First-principles data

Formula  Space group  System  Functional  Remark  Result  lab value
CaPbMo2O8  I-4  neutral Ca-on-Mo antisite (site 2 of 2), 24-atom cell, from the pure elements  PBEsol  -  energy of formation 4.47 eV  -
CrAsBr  P3m1  -  rev-vdW-DF2  -  average electron speed at the Fermi level 1.916 10⁵ m/s; maximum local spin moment 2.450 Bohr magnetons  -
CsKPdF6  F-43m  -  PET-MAD-S 1.6 (machine-learned potential)  -  bulk elastic modulus 20 GPa  -
NbWSe2Te2  P3m1  neutral W-on-Te antisite (next to 3 W), simulation box of 24 atoms  rev-vdW-DF2  -  DOS within ~0.4 eV of EF 0.610 states/eV per atom  -
BiSbS3  Cm  two-dimensional (2D) nanosheet, 1 ML  MACE-MPA-0+D3(BJ) (machine-learned potential)  -  cleavage energy Ecl 0.28 J/m²  -
ordered AlP0.5As0.5  P3m1  In substitutional on Al (next to 3 As and 1 P), site fraction 1/18  HSEsol  -  computed largest gap near EF 2.379 eV; computed electronic gap between occupied and empty levels 2.379 eV  -
GaAlO3  Pmn21  (100) surface, 9.2 Å film  HSEsol  doubtful: the cells may differ in a second way, such as a distortion that only some of them made, so their differences needn't come from the stated change  computed VBM–CBM gap 4.22 eV  GaAlO3 (alloy, R-3c): band gap 6.45 eV (film, XPS energy-loss onset)
TaGe2  P3212  neutral vacancy on the Ge sublattice, 27-site supercell, μ_Ge at the Ge-rich limit  PBE  doubtful: it includes the strain energy of another functional's geometry  energy of formation 0.93 eV  -
BaSnZr2O6  Pmm2  -  HSE06  -  computed VBM–CBM gap 3.92 eV  -
Si7P  R-3m  close pair  PBEsol  -  shortest P–P distance 2.619 Å  -
LaYTaNbO8  C2  -  r2SCAN  -  lattice parameter a 7.163 Å; b-axis lattice constant 11.22 Å; unit cell dimension c 5.137 Å; density ρ 6.665 g cm⁻³; nearest-neighbor distance averaged over all atoms 1.970 Å; average nearest-neighbor distance around La (CN = 8) 2.477 Å  -
ordered InSe0.75S0.25  C2/m  two-dimensional (2D) nanosheet, 1 ML  HSE06@PBE  doubtful  IP 6.52 eV  -
HfSnS4  Imma  -  PBE  -  directional harmonic mean hole mass ⟨1/mh*⟩⁻¹ 0.338 m₀  -
ReW3S4Se4  R3m  -  rev-vdW-DF2  doubtful: it includes the strain energy of another functional's geometry  enthalpy of mixing ΔH_mix from the R3m end members WSSe and ReSSe 6.070 meV atom⁻¹  -
Al2NP  P3m1  neutral P interstitial, under -2% of biaxial strain in the (0001) plane (on the ordered crystal's own axes), 36-atom cell  r2SCAN  -  computed electronic gap between occupied and empty levels 0.000 eV  -
SnCuO2  P4mm  two-dimensional (2D) nanosheet, 4 monolayers  PBE+D3(BJ)  -  nearest-neighbor distance averaged over all atoms 2.025 Å; thickness t measured between outermost atomic centres 14.51 Å; average interlayer distance d 4.320 Å  -
LiNbO3  C2/m  -  SevenNet-0 (machine-learned potential)  -  volume 12.6 Å3/atom  LiNbO3 (R3c): volume 10.55 Å³/atom (diffraction)
Cd2Mn3Te5  Cm  Bi substituting for Mn (site 3 of 3), 1 in 9  r²SCAN+rVV10  not the ground state  net spin magnetisation per cell 39 Bohr magnetons; maximum local spin moment 4.447 Bohr magnetons  -
ordered In0.5GaAl0.5O3  R3  -  vdW-DF-cx  doubtful  directional harmonic mean hole mass ⟨1/mh*⟩⁻¹ 1.605 m₀  -
ordered ZrSSe0.5Te0.5  Pm  two-dimensional (2D) nanosheet, 1 ML  LDA  doubtful: it includes the strain energy of another functional's geometry  formation energy -1.34 eV/atom  -
TiMg  Pm-3m  (110) surface, 14.1 Å film  r2SCAN  -  DOS within ~0.2 eV of EF 1.463 states/eV per atom  -
Pt  Fm-3m  -  r2SCAN  -  DOS within ~0.2 eV of EF 1.796 states/eV per atom; average electron speed at the Fermi level 4.248 10⁵ m/s  -
Li2NiIn  F-43m  neutral Ni vacancy, 32-atom cell, from the pure elements  MACE-MPA-0 (machine-learned potential)  -  energy of formation 0.61 eV  -
ScAlN2  R3m  (11-20) surface, 11.5 Å film  HSE06  -  EA 1.86 eV  -